## clean Ru(0001) surface, O atom (bonded to C, and to Ru of the surface; one of 2 alike) of intact adsorbed RuCpEt(CO)2, coverage 0.99 × 10¹⁴ cm⁻²
RPBE ΔSCF on r2SCAN+rVV10 geometries results
remark: its lab check passed, but had no case like this; at best metastable, as a reacted form is lower
O 1s core-electron binding energy (CEBE) from E$_F$ on a scale anchored to one measured line: 530.85 eV

## BaCuN (C2/c), r2SCAN structure, axes b < c < a
PBEsol + Boltzmann transport with a constant mean free path results
remark: not checked against measurements; its Fermi surface is small, so slight doping could change this greatly; it has a gap, or nearly one, in some functional, so may be no metal
Δρ$_⊥$/ρ$_0$ (orbital, averaged over three axes, Bλ = 100 T·nm): 5.6 %
Δρ$_⊥$/ρ$_0$ (orbital, averaged over three axes, Bλ = 1000 T·nm): 190 %
orbital contribution to the longitudinal magnetoresistance at Bλ = 100 T nm, averaged over x, y and z: 2.1 %
orbital contribution to the longitudinal magnetoresistance at Bλ = 1000 T nm, averaged over x, y and z: 18 %

## model SiOCH: methylated a-SiO$_2$, 2.8 Si-CH$_3$ nm⁻², 1.4 OH nm⁻², reaction [C4H12NSi]* + RuCpEt(CO)2 → [C4H12NSi]Ru(C5H5)Et(CO)* + CO (RuCpEt(CO)2 = dicarbonyl(cyclopentadienyl)(ethyl)ruthenium) at a full inhibitor layer of bis(dimethylamino)dimethylsilane (bound by SiMe2(NMe2)2 + H* → SiC4H12N* + C2H7N; 0.7 per nm²), 1.45 nm² surface unit cell
r2SCAN+rVV10 results
remark: not checked against measurements; one patch of a glass that a learned potential made; the slab may have a lower form
final-state energy with products adsorbed, relative to reactants at infinite separation: 1.28 eV
overall reaction energy, separated reactants to separated products: 1.28 eV

## gaseous Ir(hfac)(CO)2, name: dicarbonyl(hexafluoroacetylacetonato)iridium
binary-encounter-Bethe (BEB) theory on Hartree-Fock orbitals with an ωB97M-V threshold results
remark: not checked against measurements; Hartree-Fock's electronic state may differ from DFT's
peak electron-impact total ionization cross section (TICS): 24.6 Å²
E(σ$_{max}$) for electron-impact ionization: 104 eV

## gaseous SbFCl2, name: dichlorofluoroantimony
ωB97X-D3(BJ) results
harmonic normal-mode frequency no. 1 of 6 counted from the lowest: 130 cm^-1
harmonic normal-mode frequency no. 2 of 6 counted from the lowest: 170 cm^-1
harmonic normal-mode frequency no. 3 of 6 counted from the lowest: 191 cm^-1
harmonic normal-mode frequency no. 4 of 6 counted from the lowest: 384 cm^-1
harmonic normal-mode frequency no. 5 of 6 counted from the lowest: 401 cm^-1
harmonic normal-mode frequency no. 6 of 6 counted from the lowest: 641 cm^-1

## isolated V⁰–Au⁰ atom pair, energies in the center-of-mass system, collision at zero impact parameter, lowest state found
scalar-relativistic ωB97M-V results
remark: not checked against measurements
minimum internuclear distance at a collision energy of 1 eV: 1.900 Å
minimum internuclear distance at a collision energy of 3 eV: 1.796 Å
minimum internuclear distance at a collision energy of 10 eV: 1.598 Å
minimum internuclear distance at a collision energy of 30 eV: 1.362 Å
minimum internuclear distance at a collision energy of 100 eV: 1.095 Å
minimum internuclear distance at a collision energy of 300 eV: 0.866 Å

## A-type lanthana, point defect $\mathrm{Sb_{i}}$, in the lowest-lying minimum on its diffusion path
HSE06 results
remark: not checked against measurements
relaxation volume in charge state -1 with the Fermi level at the valence band maximum: 45.6 Å³
relaxation volume ΔV$_{rel}$ of the -1 charge state, Fermi energy at the conduction band edge: 44.8 Å³

## cobalt disilicide (Fm$\bar{3}$m), point defect $\mathrm{Sn_{Co}}$
RPBE + defect scattering theory results
remark: not checked against measurements
residual resistivity per atomic percent in the dilute limit: 4.97 μΩ cm per at.%

## B2 ScPd
RPBE results
lattice parameter a: 3.348 Å
experiment: a = 3.283 Å (experimental lattice constant quoted from earlier work)

## β-Si$_3$N$_4$(0001) with mixed OH/NH termination (6.0 and 6.0 groups per nm², respectively), reaction O-H* + RuCpEt(CO)2 → O-RuEt(CO)2* + CpH (RuCpEt(CO)2 = dicarbonyl(cyclopentadienyl)(ethyl)ruthenium), 1.50 nm² slab cell, gas phase at 10 Pa
transition-state theory on optB88-vdW//r2SCAN+rVV10 results
remark: r2SCAN+rVV10 missed its lab check on sticking probabilities; the slab has a lower form; with estimated vibrations
log k (base 10, k in s⁻¹) for the surface reaction from the adsorbed state at 250 °C: -1.5

## amorphous oxide of In and Ga in the atomic ratio 1:2, Ga atom (neighbours O at 1.91, 1.92, 1.94, 1.95 and 1.99 Å; nearest metal Ga at 2.92 Å; 2.41 Å from the defect) at interstitial H (charge +1; as a hydroxyl; nearest metals Ga at 2.4 Å, Ga at 2.4 Å, Ga at 2.7 Å, Ga at 2.8 Å and Ga at 3.0 Å)
LAK ΔSCF on r2SCAN geometries results
remark: not checked against measurements; a learned potential made the glass; includes a lasting rearrangement of the glass; without the cell's charged background, about 0.2 eV higher per unit of positive charge
Ga 2p BE shift vs. mean Ga BE of the defect-free film: -0.10 eV

## amorphous In-Ga-Zn oxide (In:Ga:Zn = 1:3:2), Ga atom (bonded to 4 O; 2.76 Å from the defect) at an O vacancy holding two H (charge +2; as one H on metal and a hydroxyl; the missing O was bonded to 1 Ga and 3 Zn; nearest metals Ga at 1.7 Å, Zn at 2.1 Å, Zn at 2.2 Å, Zn at 2.7 Å and Ga at 3.0 Å)
LAK on r2SCAN geometries results
remark: such values missed their lab check; a learned potential made the glass; includes a lasting rearrangement of the glass
⁷¹Ga quadrupole coupling constant (C_Q): -11.9 MHz

## monoclinic P21/c HfO$_2$ with 6.25% cation-site La doping and 1.56% of O sites vacant for charge compensation, film constrained in plane to the (001) net of the polar phase, biaxially strained by -2%, own lowest-energy orientation, alloy modeled by one Hf$_{30}$La$_2$O$_{63}$ SQS
r2SCAN+rVV10 results
average Bader charge per La atom: 2.12 e
average Bader charge per Hf atom: 2.71 e
average Bader charge per O atom: -1.36 e

## cyclo[C(CCH$_3$)CCHCHCH]* → cyclo[C(CCH$_2$)CCHCHCH]* + H* on Al/Ni-terminated NiAl(110)
RPBE//rev-vdW-DF2 results
remark: not checked against measurements
reaction energy E$_{rxn}$, non-interacting separate adsorbates: 0.22 eV

## hydroxylated m-HfO$_2$($\bar{1}$11) with terminal and bridging OH coverages of 2.3 and 2.3 nm⁻², surface Hf atom (bonded to 6 O, and to O of the adsorbate; 1.6 Å below the adsorbate-free surface's top heavy atom) beside the adsorbed product of the step (O)2HfCl2* + H2O → (O)2HfCl(OH)* + HCl (earlier: HfCl4 binds at O-H and loses Cl as HCl, then the grafted group loses Cl as HCl to another O-H), coverage 0.76 × 10¹⁴ cm⁻²
r2SCAN on r2SCAN+rVV10 geometries results
remark: the product may have lower forms
ground-state partial charge on Hf from Bader analysis: 2.65 e
Bader charge on core-ionised Hf, counting the hole's positive charge: 2.79 e

## hydroxylated monoclinic ZrO$_2$($\bar{1}$11) with 4.5 bridging OH/nm², reaction O-H* + O-Zr(NEtMe)3* → (O)2Zr(NEtMe)2* + HNEtMe (later ligand exchange; following O-H* + Zr(NEtMe)4 → O-Zr(NEtMe)3* + HNEtMe; the grafted Zr is bonded to two O of the surface), surface cell area 1.33 nm²
rev-vdW-DF2//r2SCAN+rVV10 results
remark: not checked against measurements; other bonds change too
E$_{rxn}$ to fully separated products: 1.20 eV
product desorption energy: 0.75 eV

## amorphous In-Ga-Zn-O (In:Ga:Zn = 1:2:1), O atom (bonded to 1 Ga and 3 Zn; 3.90 Å from the defect) at an O vacancy (charge +2; the missing O was bonded to 1 In and 2 Ga; nearest metals In at 1.8 Å, Ga at 2.1 Å, Ga at 2.9 Å, Zn at 3.2 Å and Ga at 3.3 Å)
LAK on r2SCAN geometries results
remark: such values missed their lab check; a learned potential made the glass
¹⁷O quadrupolar coupling constant C_Q: -3.88 MHz

## gaseous CHF2⁺, singlet, cation of: difluoromethyl radical
ωB97X-D3(BJ) results
vibrational zero-point energy: 0.577 eV

## Lu-doped layered hexagonal Ga$_{0.75}$Sc$_{0.25}$N (16.7% of cation sites, layers held flat), relaxed lattice parameters and positions (zero stress), one Ga$_{28}$Sc$_{12}$Lu$_8$N$_{48}$ SQS, no configurational averaging
r2SCAN+rVV10 results
remark: the same calculation in HSE06 missed its lab check
theoretical band gap E$_g$ (counting any defect levels): 1.71 eV

## Al(CH3)2Cl adsorbed on Al-terminated θ-CuAl2(001) precovered with 15.7 Al per nm², 1.46 nm² surface supercell
RPBE//rev-vdW-DF2 results
remark: the same calculation in rev-vdW-DF2 missed its lab check on clean surfaces
adsorption energy ΔE$_{ads}$ (exothermic negative): -0.31 eV
adsorption energy difference from the bare surface (positive if weaker): 0.25 eV

## SiC (P63mc), 4H polytype
PBEsol results
lattice parameter a: 3.080 Å
lattice parameter c: 10.082 Å

## polar orthorhombic (Pca21) ZrO2 with In on 3.12% of the cation sites and Ta on 3.12% of the cation sites, stress-free, one quasi-random Zr30InTaO64 cell, lowest unconstrained path found for polarization reversal in 32 formula units
r2SCAN+rVV10 results
remark: not checked against measurements
energy barrier for polarization reversal: 38.1 meV per formula unit

## anatase TiO2 with 1 Dy for Ti and 1 interstitial H in 8 formula units, lowest arrangement found, stress-free, space group P1
DD-PBE0 on r2SCAN+rVV10 geometries results
remark: not checked against measurements; 4f levels left out
theoretical band gap E$_g$: 3.80 eV

## TiAl (P4/mmm), interstitial S, under 1 bar of S2, if no compound forms
r2SCAN+rVV10 on rescaled r2SCAN geometries results
remark: not checked against measurements; run without spin, though r2SCAN would give the crystal moments; beyond the dilute limit, so only a formal value
base-10 logarithm of the solid solubility of sulfur at 100 °C in atoms per matrix atom: -1.3